- SnSr (Cmcm): r²SCAN V/N 34.9 Å³ per atom [measured: volume = 33.92 Å³/atom (diffraction)]
- Rb8Au5Br (I-4): r²SCAN V/N 39.6 Å³ per atom